In the lab, CrAs (Pnma) shows a = 5.652, b = 3.465, c = 6.209 Å (powder X-ray diffraction, on the paper's own axes). Calculations on orthorhombic CrAs with vdW-DF3-opt2 yield a unit-cell edge length a of 5.504 Å, a cell length b of 3.594 Å and a c of 6.075 Å. In the lab, YRh2 (Fd-3m) shows a = 7.459 Å (C15 Cu2Mg type). Calculations on cubic Laves phase YRh2 with DFT (PBE) yield a unit-cell edge length a of 7.546 Å. Experimentally, SrClF (P4/nmm) has a = 4.129 Å (PbFCl type). With revPBE, we obtain for matlockite-type SrClF a unit-cell edge length a of 4.228 Å and a c of 7.178 Å. Experimentally, Co2SiO4 (Pnma) has a = 10.302, b = 6.003, c = 4.782 Å (diffraction, on the paper's own axes). Calculations on Co2SiO4 [Pnma, #62] with RPBE yield a unit-cell edge length a of 10.473 Å, a cell length b of 6.085 Å and a c of 4.872 Å. When BiSbO4 (C2/c) is measured, b = 4.878 Å (single crystal, single-crystal XRD, on the paper's own axes). Calculations on kyawthuite (BiSbO4) [C2/c, #15] with DFT (PBE) yield a unit-cell edge length a of 12.167 Å, a cell length b of 4.974 Å, a c of 5.653 Å and a β of 103.47 °. As measured, MgCr2O4 (Cmcm) has a = 2.851, b = 9.489, c = 9.679 Å (powder, X-ray diffraction, on the paper's own axes). With r²SCAN+rVV10, we obtain for MgCr2O4 [Cmcm] a unit-cell edge length a of 2.834 Å, a cell length b of 9.464 Å and a c of 9.647 Å. In the lab, ErPO4 (I41/amd) shows a = 6.851, c = 5.997 Å (diffraction). With r²SCAN+rVV10, we obtain for ErPO4 [I41/amd] a unit-cell edge length a of 6.807 Å and a c of 5.964 Å. When TlS (I4/mcm) is measured, a = 7.77, c = 6.79 Å (TlSe type, normal conditions). Calculations on tetragonal TlS [I4/mcm, #140] with PBE0 yield a unit-cell edge length a of 7.934 Å and a c of 6.889 Å. As measured, Sr2CuO2Cl2 (I4/mmm) has a = 3.972, c = 15.613 Å (K2NiF4-type body-centred tetragonal, 300 K, neutron diffraction). Calculations on Sr2CuO2Cl2 [I4/mmm, #139] with r²SCAN+D4 yield a unit-cell edge length a of 3.952 Å and a c of 15.658 Å. When NaBaP3O9 (P212121) is measured, a = 5.785, b = 11.055, c = 12.278 Å (diffraction, on the paper's own axes). With MS2, we obtain for NaBaP3O9 [P2_12_12_1, #19] a unit-cell edge length a of 5.776 Å, a cell length b of 11.087 Å and a c of 12.317 Å. In experiments on AlP (F-43m), a = 5.451 Å (sphalerite, 298 K). Calculations on zinc-blende AlP [F-43m, #216] with DFT (PBE) yield a unit-cell edge length a of 5.509 Å. Experiment gives AgInS2 (I-42d) a = 5.828, c = 11.19 Å (chalcopyrite, 298 K, low-temperature form). Calculations on tetragonal AgInS2 with revTPSS yield a unit-cell edge length a of 5.910 Å and a c of 11.330 Å. When Cs2CuCl4 (Pnma) is measured, a = 9.65, b = 7.48, c = 12.35 Å (orthorhombic, 0.3 K, Pnma setting, quoted from earlier diffraction work, on the paper's own axes). With DFT (PBE), we obtain for Cs2CuCl4 [Pnma, #62] a unit-cell edge length a of 10.077 Å, a cell length b of 7.806 Å and a c of 12.525 Å. Experimentally, LaScO3 (Pnma) has a = 5.794, b = 8.095, c = 5.678 Å (295 K, on the paper's own axes). With DFT (PBEsol), we obtain for perovskite LaScO3 a unit-cell edge length a of 5.764 Å, a cell length b of 8.040 Å and a c of 5.639 Å. As measured, Bi4Ge3O12 (I-43d) has a = 10.527 Å (eulytite type). With DFT (LDA), we obtain for eulytine-type Bi4Ge3O12 a unit-cell edge length a of 10.359 Å. In experiments on V3Ge (Pm-3n), a = 4.775 Å (diffraction). Calculations on A15 V3Ge [Pm-3n, #223] with r²SCAN+D3 yield a unit-cell edge length a of 4.706 Å. As measured, Sn3N4 (Fd-3m) has a = 9.037 Å (γ, spinel). With OFR2, we obtain for γ-Sn3N4 a unit-cell edge length a of 9.048 Å. With MS2, we obtain for TlInP2Se6 [P-1, #2] a unit-cell edge length a of 6.512 Å, a cell length b of 7.888 Å, a c of 12.183 Å, a lattice angle α of 101.93 °, a β of 93.61 ° and a unit cell angle ∠(a, b) of 111.24 °. With r²SCANh, we obtain for inverse spinel CuFe2O4 [Imma, #74] a unit-cell edge length a of 5.784 Å, a cell length b of 5.742 Å and a c of 8.809 Å. When Li2CdGeS4 (Pmn21) is measured, a = 7.737, b = 6.85, c = 6.369 Å (296 K, diffraction, on the paper's own axes). With DFT (LDA), we obtain for Li2CdGeS4 [Pmn2_1, #31] a unit-cell edge length a of 7.625 Å, a cell length b of 6.697 Å and a c of 6.281 Å. Experiment gives LaIn3 (Pm-3m) a = 4.732 Å. With BLYP, we obtain for LaIn3 [Pm-3m, #221] a unit-cell edge length a of 4.925 Å. In experiments on BaCuSeF (P4/nmm), a = 4.239, c = 9.122 Å. With r²SCAN+D4, we obtain for BaCuSeF [P4/nmm, #129] a unit-cell edge length a of 4.205 Å and a c of 9.140 Å. Measurements on MoOCl2 (C2/m) find a = 12.721, b = 3.755, c = 6.524 Å (monoclinic NbOCl2-type layered, on the paper's own axes). Calculations on MoOCl2 [C2/m, #12] with DFT (PBE) yield a unit-cell edge length a of 15.287 Å, a cell length b of 3.781 Å, a c of 6.570 Å and a β of 106.83 °. Experimentally, Na2O2 (P-62m) has a = 6.22, c = 4.47 Å (hexagonal). With PBE+D3, we obtain for Na2O2 [P-62m, #189] a unit-cell edge length a of 6.179 Å and a c of 4.432 Å.